Sm2Tl (P63/mmc): calculated and measured properties

Volume
- calculated, DFT-PBE: 30.23 Å³/atom
- experiment: 29.01 Å³/atom (diffraction)
- experiment: 29.11 Å³/atom (diffraction)